Calculated properties

At the DFT-PBE level, Au4Li [R-3m] shows a volume of 17.1 Å³/atom.
At the LDA (VWN) level, SnBr2 [P-3m1] (keeping the NiBr2 lattice) shows a computed band gap of 0.00 eV. Experimentally, unstrained SnBr2 (Pnma) has a band gap of 3.5 eV (single crystal, 300 K, optical absorption).
At the DFT-PBE level, ordered Ge0.875Si0.125 [Cmm2] (ε_biax = +1% in the (001) plane) shows a volume of 24.4 Å³/atom.
According to r2SCAN+D3(BJ), 2H-GeC (from an initial WZ structure) (remark: doubtful: it includes the strain energy of another functional's geometry) has an energy relative to the P63/mmc structure of -538.4 meV/atom.
According to PBE+D3(BJ), ordered MoS0.25Se1.75 [Pm] (ε_biax = +3% in the (001) plane) has a mean electron mass of 0.69 m_e.
According to DFT-r2SCAN, CaBe2Ge2-type SrPd2Sb2 has an energy of formation of -0.84 eV/atom.
At the DFT-PBEsol level, MnFe5 [P-3m1] (ε_biax = +1.5% in the (0001) plane) shows a lattice constant a of 3.992 Å, a lattice constant c of 4.775 Å, a density of 8.419 g/cm³, a mean distance to the nearest neighbour of 2.382 Å, a shortest distance from Mn to its first shell of neighbours of 2.387 Å and a longest distance from Mn to its first shell of neighbours of 2.438 Å.
At the revPBE level, fluorite-type PtAl2 [Fm-3m] shows a density of states within about 0.2 eV of the Fermi level of 0.401 states/eV per atom and a mean Fermi velocity of 9.867 10⁵ m/s.
According to SevenNet-l3i5+D3(BJ) (machine-learned potential), W3MoSe6Te2 [Pm] (remark: without LO-TO splitting) has a top optical phonon of 315 cm-1.
According to DFT-PBEsol, beta-NbNO has a mean electron mass of 0.96 m_e.
According to DFT-PBEsol, NiPt [P-6m2] has a volume of 13.1 Å³/atom.
At the HSE06@PBE level, GeSi2O6 [C2] shows a computed band gap of 6.49 eV.
At the DFT-PBE level, ordered Ge1.5Si1.5N4 [Pm] (ε_biax = +1.6% in the (001) plane) shows an energy relative to the unstrained cell of 6.823 meV/atom and a mean in-plane stress, positive in tension of 5.925 GPa.
According to DFT-PBE, WTa3O8 [Cmmm] (ε_biax = +1% in the (001) plane) has a volume of 12.0 Å³/atom.
According to WC, ordered Hf0.5Zr0.5O2 [P-4m2] has a mean electron mass of 0.86 m_e.
At the optB86b-vdW level, spinel ZnCo2S4 (remark: doubtful: it includes the strain energy of another functional's geometry) shows an energy of formation of -0.68 eV/atom.